First-principles data

DFT-LDA gives a (001)-oriented AuZr<sub>2</sub> surface in I4/mmm (22.8 Å film) a mean nearest-neighbour (NN) spacing of 2.920 angstrom, a slab thickness between the outermost nuclei of 20.63 angstrom and a minimum atomic pair distance r<sub>min</sub> of 2.906 angstrom. DFT-LDA predicts that a selenium substitutional on phosphorus in ordered Ga<sub>0.5</sub>In<sub>0.5</sub>P in C2/m (1 in 18) has a DOS near E<sub>F</sub> (about ±0.4 eV) of 0.447 states/eV per atom. DFT (PBEsol) predicts that the (110) surface of VTaC2 in P4/mmm (10.9 Å film) has a work function Φ of 3.99 eV. r²SCAN+D3(BJ) predicts that an iodine substitutional on tellurium (next to 4 Hg) in CdHg<sub>2</sub>Te<sub>3</sub> in P3m1 (1 in 12) (remark: doubtful: it includes the strain energy of another functional's geometry) has a substitution energy of 0.11 eV. DFT (PBE) gives a (100) film of HfO2 (about 10 Å thick, with S for the outermost O) a mean nearest-neighbour (NN) spacing of 2.087 angstrom, a thickness between the outermost atoms of 11.41 angstrom and a separation between a replacement atom and the closest atom in the rest of the thin film of 2.375 angstrom. DFT (PBEsol) predicts that Ga substituting for Si (site 1 of 2) in GeSi3O8 in Cmmm (1 in 6) has a lattice parameter along the a axis of 6.084 angstrom, a lattice constant b of 6.062 angstrom, a unit-cell edge length c of 5.541 angstrom, a ⟨d⟩ from the doped site to its 6 NNs of 1.928 angstrom and a change in cell volume per atom of 3.452 %. SevenNet-l3i5 (machine-learned potential) predicts that a gallium substitutional on aluminum (site 2 of 2) in Zn<sub>3</sub>Al<sub>2</sub>SnO<sub>8</sub> in Cm (1 in 4) has a substitution energy of 2.82 eV. DFT (PBEsol) predicts that the (100) surface of ZrO2 in P42/nmc (5.4 Å film) has a surface energy of 1.76 J/m². In experiments on ZrO2 (tetragonal, P42/nmc), the mean surface energy is 0.9 J/m² (powder, nanostructure, surface enthalpy, nanocrystalline, area from XRD crystallite size, oxide melt solution calorimetry). DFT (PBE) predicts that a germanium substitutional on phosphorus (next to 2 Al and 2 Ga) in GaAl<sub>3</sub>N<sub>2</sub>P<sub>2</sub> in Pm (1 in 8) has a lattice parameter along the a axis of 5.761 angstrom, a lattice constant b of 3.440 angstrom, a unit-cell edge length c of 6.180 angstrom, a ⟨d⟩ from the doped site to its 4 NNs of 2.422 angstrom and a change in cell volume per atom of 0.663 %. DFT (PBEsol) gives sodium tetrachlorobismuthate in C2/m (remark: doubtful) an average electron effective mass of 0.84 mₑ. DFT (PBE) predicts that a (010)-oriented magnesium silicon arsenide surface in Pna2<sub>1</sub> (8.4 Å film) has a computed energy gap of 1.30 eV. In experiments on bulk MgSiAs2 (I-42d), the band gap is 1.83 eV. HSE06@PBE gives the (010) surface of MgCd2Te3 in Imm2 (13.7 Å film) a conduction band minimum below the vacuum level of 3.60 eV. PET-OMAD-S (machine-learned potential) predicts that neutral antisite molybdenum on the tantalum sublattice in TaMoN<sub>2</sub> in P-6m2 (36-atom cell, from the pure elements) has a defect formation enthalpy ΔH<sub>f</sub> of 1.42 eV. SevenNet-l3i5 (machine-learned potential) predicts that CoNiCuAl<sub>3</sub> in Amm2 has an atomic volume of 12.3 Å³ per atom. DFT (PBEsol) predicts that the (11-20) surface of Al2CS in R3m (10.4 Å film) has a conduction band minimum below the vacuum level of 3.93 eV. HSE06@PBE predicts that bixbyite indium(III) oxide has a computed largest E<sub>g</sub> near the Fermi energy of 2.279 eV and a computed E<sub>gap</sub> (HOMO-LUMO) of 2.279 eV. When In2O3 (Ia-3) is measured, the optical gap is 3.75 eV (undoped).